DFT results

Calculations on TlRbB2Br8 (R-3) with r2SCAN shifted to the HSE06 gap+SOC yield a refractive index at long wavelengths of 1.86, an electronic permittivity of 3.45, a refractive index at 589 nm of 1.90, a birefringence at long wavelengths of 0.002, a birefringence at 589 nm of 0.001 and a Abbe number of 30.

Calculations on ordered TiTa2.5Nb2.5 (C2/m) with DFT (r2SCAN) yield a magnetic moment of 0.0 μB per atom.

With r2SCAN+rVV10, we obtain for C9H19Br2N3O5Pt (P-1) an electrons per atom (filled shells, N 2p) of 3.8, a band centre from the valence band top (filled shells, N 2p) of -5.70 eV, an electrons per atom (filled shells, H 1s) of 0.6, a band centre from the valence band top (filled shells, H 1s) of -5.25 eV, an electrons per atom (filled shells, Pt 5d) of 8.0 and a band centre from the valence band top (filled shells, Pt 5d) of -3.19 eV.

Calculations on La3Mn4Si4 (I-43m) with DFT (r2SCAN) yield an electrons per atom (filled shells, Si 3p) of 3.2 and a band centre from the Fermi level (filled shells, Si 3p) of -2.51 eV.

Calculations on AuPt4La2Ge3 (P-4m2) with DFT (r2SCAN) yield a states at the Fermi level per eV per atom of its element (La 5d) of 0.56, a states at the Fermi level per eV per atom of its element (La 4f) of 0.072, a states at the Fermi level per eV per atom of its element (Pt 5d) of 0.32, a states at the Fermi level per eV per atom of its element (Au 5d) of 0.12, a states at the Fermi level per eV per atom of its element (Ge 4s) of 0.035 and a states at the Fermi level per eV per atom of its element (Ge 4p) of 0.44.

Calculations on Bi3Co3Nb2Mg (Cc) with DFT (r2SCAN) yield an electron density of states mass of 3.0 m_e, an effective density of conduction states at 300 K of 1.3e+20 per cm³, a distance to the next conduction band of 0.00 eV, a hole mass of 3.6 m_e, a hole density of states mass of 7.3 m_e and an effective density of valence states at 300 K of 5e+20 per cm³.

With DFT (r2SCAN), we obtain for Pd2CaSr2 (Immm) a formation energy of -0.5 eV per atom.

With DFT (r2SCAN), we obtain for nickel diphosphide (Pnnm) a shear modulus of 101 GPa, a Young's modulus of 249 GPa, a Poisson ratio of 0.23, a density of 4.87 g/cm³, a hydrostatic bulk modulus of 153 GPa and a universal anisotropy index of 0.90. Experiment gives NiP2 (C2/c) a density of 4.62 g/cm³.

Calculations on InLa3 (I4/mmm) with DFT (r2SCAN) yield a reflectance (450 nm) of 66 %, a reflectance (550 nm) of 65 %, a reflectance (633 nm) of 67 % and a reflectance (650 nm) of 67 %.

Calculations on Rh5PdAl6 (Immm) with DFT (r2SCAN) yield a width of hyperbolic range of 0.00 eV and a mean interband ε2 from 800 to 2500 nm of 25.

With DFT (r2SCAN), we obtain for Ga4Pt5Pd4 (I4/m) a unscreened plasma energy of free electrons of 3.79 eV, a least unscreened plasma energy over polarisations of 3.59 eV, a plasmonic quality −ε1/ε2 at 633 nm of 0.28, a sunlight absorbed by an opaque piece of 38 %, a daylight through a 10 nm film of 24 % and a width of hyperbolic range of 0.00 eV.

Calculations on Mg2SrRb3Cl9 (P-3m1) with r2SCAN+rVV10 shifted to the HSE06 gap yield an onset of direct absorption at 1 per μm of 6.68 eV, a calculated onset above band gap of 0.39 eV, an onset of direct absorption at 10 per μm of 7.38 eV, a direct absorption at 589 nm of 0.00 per μm and an efficiency of an ideal solar cell 0.5 μm thick by direct absorption of 0.0 %.

Calculations on Y2AsO (R-3m) with DFT (r2SCAN) yield a field gradient Vzz (O) of -2.11 ×10²¹ V/m², a field gradient's asymmetry (O) of 0.00, a quadrupole coupling size (O) of 1.30 MHz and a highest NQR line (O) of 0.391 MHz.

With r2SCAN+U, we obtain for KV4(P4O13)(PO4)(P2O7) (P-1) a volume of 12 Å³ per atom. When it is measured, the volume is 12.15 Å³/atom (diffraction).

With r2SCAN+U, we obtain for CsPuF5 (C2/c) a field gradient Vzz (Cs) of -4.46 ×10²¹ V/m², a field gradient's asymmetry (Cs) of 0.03, a quadrupole coupling size (Cs) of 0.370 MHz and a highest NQR line (Cs) of 0.079 MHz.

With DFT (r2SCAN), we obtain for rhombohedral KIO3 (R3m) a calculated band gap of 2.9 eV. In the lab, KIO3 (P1) shows an optical gap of 4.02 eV (single crystal, 298 K, optical absorption edge).

Calculations on InNb4Hf (Cmmm) with DFT (r2SCAN) yield a shear modulus of 56.2 GPa, a Young's modulus of 148 GPa, a Poisson ratio of 0.32, a density of 9.43 g/cm³, a hydrostatic bulk modulus of 137 GPa and a universal anisotropy index of 0.13.

Calculations on Cu4HfSc2Si4 (Immm) with DFT (r2SCAN) yield a colour CIELAB (L*) of 76, a colour CIELAB (a*) of -3, a colour CIELAB (b*) of 1 and a colour CIELAB (C*) of 3.

With DFT (r2SCAN), we obtain for Zr2AgAl (P4/mmm) an elastic constant (C11) of 127 GPa, an elastic constant (C12) of 99.5 GPa, an elastic constant (C13) of 94.3 GPa, an elastic constant (C33) of 154 GPa, an elastic constant (C44) of 76.5 GPa and an elastic constant (C66) of 43.5 GPa.

Calculations on C15H11Br2N3Zn (C2/c) with r2SCAN+rVV10 yield an electrons per atom (filled shells, H 1s) of 0.7, a band centre from the valence band top (filled shells, H 1s) of -5.87 eV, an electrons per atom (filled shells, Br 4p) of 5.7 and a band centre from the valence band top (filled shells, Br 4p) of -0.54 eV.

Calculations on PuPb2CaO6 (P21/c) with DFT (r2SCAN) yield a nearest neighbours (Pu–O) of 1.93 Å, a nearest neighbours (Ca–O) of 2.31 Å and a nearest neighbours (Pb–O) of 2.35 Å.

With r2SCAN+SOC, we obtain for VBaKF6 (P3m1) an orbital moments (spins along c, V) of -0.024 μB and an orbital moments (spins along a, V) of -0.038 μB.

With DFT (r2SCAN), we obtain for Ti3Pd2Sn3 (P-62m) a states at the Fermi level per eV per atom of its element (Ti 3d) of 0.97, a states at the Fermi level per eV per atom of its element (Pd 4d) of 0.23, a states at the Fermi level per eV per atom of its element (Sn 5s) of 0.016 and a states at the Fermi level per eV per atom of its element (Sn 5p) of 0.13.

Calculations on HfNCl (R-3m) with r2SCAN+SOC yield a valence spin splitting of 0.00 meV, a valence spin splitting coefficient α of 0.00 eV Å, a conduction spin splitting of 0.00 meV and a conduction spin splitting coefficient α of 0.00 eV Å.